[PBEsol] monoclinic Ta2NbAsO10 [Cm] (remark: doubtful): hole mass (harmonic mean over directions) = 2.092 m_e
[SCAN] orthorhombic Ti5Co6Ni [Immm]: density of states within about 0.4 eV of the Fermi level = 0.733 states/eV per atom
[PET-OMat-S (machine-learned potential)] Ni2PdIn2 [P3m1]: elastic constant C44 = 28.91 GPa, Poisson's ratio (Hill average) = 0.366, longitudinal speed of sound in a polycrystal = 4.072 km/s, transverse speed of sound in a polycrystal = 1.871 km/s, elastic Debye temperature = 244.4 K
[SevenNet-l3i5 (machine-learned potential)] trigonal BaSrSc4O8 [P-31m]: volume = 17 Å³/atom
[r2SCAN] CuAu-type InGaP2, same cell size and shape as InAlP2: mean distance to the nearest neighbour = 2.427 Å, mean distance from the Ga site to its 4 nearest neighbours = 2.392 Å
[PBEsol] tetragonal Ta2CoCu [I4/mmm]: formation energy = 0.0 eV/atom
[r2SCAN] D019 WIr3, shear strain of +4.5% between the [11-20] and [1-100] directions: mean distance to the nearest neighbour = 2.701 Å, shortest distance from Ir to its first shell of neighbours = 2.697 Å, longest distance from Ir to its first shell of neighbours = 2.820 Å
[HSE06] monoclinic BeAs2 [C2/c], biaxial ε∥ = +1.6%, (001) plane: volume = 19 Å³/atom
[LC-ωPBE] monoclinic PbCd3S4 [Pm], biaxial ε∥ = +1.5%, (001) plane: computed smallest direct gap = 7.159 eV
[r2SCAN] cubic Fe13Ge3 [Pm-3m], +0.75% uniaxial deformation along [110]: density = 8.152 g/cm³, mean distance to the nearest neighbour = 2.478 Å, shortest distance from Fe to its first shell of neighbours = 2.456 Å, longest distance from Fe to its first shell of neighbours = 2.543 Å, mean transverse strain = -0.379 %
[r2SCAN] MgLa2GeO6 [R-3]: volume = 12 Å³/atom
[r2SCAN] tetragonal Pt2AuAl [P4/mmm]: bulk modulus = 199 GPa
[PBEsol] Ni3Ag7 [C2/m]: formation energy = 0.2 eV/atom
[PET-OMat-S (machine-learned potential)] triclinic MnGa2S2Se2 [P1]: lowest optical phonon at the zone centre (negative if imaginary) = 79.83 cm⁻¹
[PBEsol] trigonal Ru7Rh2Ni [P3m1]: lowest optical phonon at the zone centre (negative if imaginary) = 47.18 cm⁻¹
[vdW-DF-cx] tetragonal Ir2Co3 [I4/mmm]: net magnetic moment = 0.9 μB/atom
[GW (G0W0 from r2SCAN)] rhombohedral Pb2Cd2S3Se [R3m], same cell size and shape as Pb2Zn2S3Se: computed band gap = 0.9 eV
[LAK] zinc-blende tungsten mononitride (remark: doubtful: it includes the strain energy of another functional's geometry): energy relative to the P63mc structure = 413.1 meV/atom
[PBEsol] PtIr2Si2 [P-3m1]: lowest optical phonon at the zone centre (negative if imaginary) = 127.8 cm⁻¹
[PBEsol] monoclinic FeGe2 (iron digermanide) [C2/m]: computed band gap = 0.0 eV; vs observed: FeGe2 (I4/mcm): band gap = 0 eV (metallic, no gap)
[r2SCAN+D3(BJ)] triclinic C11H6ClO3P [P-1], at a pressure of 3 GPa: volume = 10 Å³/atom; vs observed: C11H6ClO3P (P-1) at ambient pressure: volume = 11.48 Å³/atom (143 K, diffraction)
[r2SCAN] CsMg3ZnPAs2 [Pmm2], -1.5% biaxial strain in the (010) plane: longest distance from Zn to its first shell of neighbours = 3.160 Å, strain normal to the (010) plane = 0.547 %
[PBEsol] orthorhombic IrNi6AgAl8 [Cmmm]: density of states within about 0.4 eV of the Fermi level = 0.395 states/eV per atom
[PET-MAD-S 1.6 (machine-learned potential)] InGa3AlSb5 [Cm], +3% uniaxial strain along [1-100]: energy relative to the unstrained cell = 5.630 meV/atom, uniaxial stress, positive in tension = 2.068 GPa
[r2SCAN] rhombohedral MgIrZn2O6 [R3], at a pressure of 10 GPa: change in volume = -5.046 %
[BEEF-vdW] trigonal WMo2TiSe8 [P3m1]: density of states within about 0.4 eV of the Fermi level = 0.209 states/eV per atom
[SCAN+rVV10] Nb2MoNi [P4/mmm]: formation energy = -0.1 eV/atom
[LDA] rhombohedral HgIrF6 [R-3]: density of states within about 0.2 eV of the Fermi level = 0.813 states/eV per atom, spin polarisation near the Fermi level = -66.50 %
[PET-OMat-S (machine-learned potential)] tetragonal Ba2BiI [P4/mmm] (remark: without LO-TO splitting): highest zone-center phonon frequency = 98 cm-1
[revPBE0] orthorhombic In2Ga3As5 [Imm2], biaxial ε∥ = +3%, (001) plane: computed smallest direct gap = 0.960 eV; vs observed: Ga0.6In0.4As (alloy, F-43m): band gap = 0.9 eV (polycrystal, direct, n-type, extrapolated to 0 K, optical absorption)
[PBEsol+DMFT] Mg7MnO8 [P4/mmm], -1% uniaxial strain along [110]: largest lasting moment of a d shell in the paramagnet = 4.814 μB, largest instantaneous moment of a d shell = 4.832 μB
[LDA] tetragonal Ir3Au [P4/mmm] (remark: doubtful: it includes the strain energy of another functional's geometry): formation energy = 0.2 eV/atom